First-principles data

Ag9InSnBi (P3m1), -1% biaxial strain in the (0001) plane
functional: PET-MAD-S 1.6 (machine-learned potential)
ΔE vs. the undeformed cell: 1.112 meV atom⁻¹
average in-plane stress (tensile positive): -0.943 GPa

Ir1 O2 (P4_2/mnm), +1% uniaxial strain along [001]
functional: GGA-PBEsol
average DOS within approximately ±0.2 eV of the Fermi level: 0.469 states/eV per atom
ΔE vs. the undeformed cell: 1.679 meV atom⁻¹
axial stress under uniaxial loading (tensile positive): 5.238 GPa

zinc blende SiGe (F-43m), +1% biaxial strain in the (001) plane
functional: GFN1-xTB (tight binding)
calculated energy gap: 0.25 eV
lab value: Si0.5Ge0.5 (alloy, amorphous): optical gap = 1.43 eV (film, hydrogenated a-Si,Ge:H, about 50 at.% Ge, magnetron sputtered, Tauc plot)

Nb1 Re1 W2 (P4mm)
functional: GGA-PBEsol
remark: without LO-TO splitting
highest-frequency Γ mode without LO–TO splitting: 245 cm^-1

Ge1 Sn1 (Pmma), +2.25% shear strain between [100] and [010]
functional: PET-OMAD-S (machine-learned potential)
lowest optical phonon frequency at Γ (imaginary shown as negative): 45.00 cm^-1

Cd1 Se2 Zn1 (P3m1), on the lattice of CdZnS2
functional: LDA
average electron effective mass: 0.09 m₀

Re1 Se4 Sn1 (P-3m1)
functional: r2SCAN+rVV10
average DOS within approximately ±0.2 eV of the Fermi level: 0.359 states/eV per atom
spin polarization P close to the Fermi level: 6.93 %
largest atomic spin magnetic moment: 2.303 μ_B

La1 Mn1 Si2 (Cmcm), -2% biaxial strain in the (100) plane
functional: LDA
calculated energy gap: 0.00 eV

B2 Co1 Mn1 (I-4m2)
functional: AM05
remark: doubtful: it includes the strain energy of another functional's geometry
heat of formation: -0.51 eV/atom

CoPd2Au2Cu (Pm), -2% biaxial strain in the (001) plane
functional: GGA-PBEsol
net magnetization: 0.38 μB per atom

Co1 Ru1 Si8 Ti2 (P2/m)
functional: GGA-PBE
calculated energy gap: 0.00 eV

SrTi2HfO6 (P4/mmm)
functional: SevenNet-l3i5 (machine-learned potential)
heat of formation: -2.71 eV/atom

Ge1 Si11 (C2)
functional: PET-OMat-S (machine-learned potential)
heat of formation: 0.00 eV/atom

Ca3AsBr3 (Pm-3m), on the lattice of Ca3AsCl3
functional: GGA-PBEsol
remark: doubtful
static dielectric constant ε0: 11.0

O6 Pb1 V2 (Pnma), +3.6% shear strain between [001] and [010]
functional: PET-OMat-S (machine-learned potential)
ΔE vs. the undeformed cell: 2.267 meV atom⁻¹
shear stress: 1.472 GPa

Hf1 Zr1 (P-6m2), -4.5% biaxial strain in the (0001) plane
functional: GGA-PBEsol
remark: without LO-TO splitting
highest-frequency Γ mode without LO–TO splitting: 152 cm^-1

ZnTe (P63mc)
functional: r2SCANh
calculated energy gap: 2.53 eV
lab value: ZnTe (cubic, F-43m): band gap = 2.25 eV (300 K)

pyrochlore Y2Hf2O7 (Fd-3m), +0.5% uniaxial strain along [110]
functional: GGA-PBE
remark: doubtful: the differences between the cells may be largely numerical noise or rounding
average electron effective mass: 0.64 m₀

C6 Ta5 V1 (C2/m)
functional: optB88-vdW
calculated energy gap: 0.00 eV

Zn3SSeTe (P3m1), +1.5% biaxial strain in the (0001) plane
functional: GGA-PBE
lattice strain perpendicular to the (0001) planes: -0.867 %

F5 Mg1 Sb1 (P2_1/c)
functional: r²SCAN
average electron effective mass: 0.92 m₀

In3GaSe3S (P3m1), -3% biaxial strain in the (0001) plane
functional: PBE+D3(BJ)
lattice strain perpendicular to the (0001) planes: 2.081 %

zinc blende ZnS (F-43m)
functional: r2SCAN+D3(BJ)-ATM+SOC
volume per atom: 19.4 Å³ per atom
lab value: volume = 19.84 Å³/atom (diffraction)

Ge3 Sb4 (Fd-3m)
functional: r²SCAN
lowest optical phonon frequency at Γ (imaginary shown as negative): -39.01 cm^-1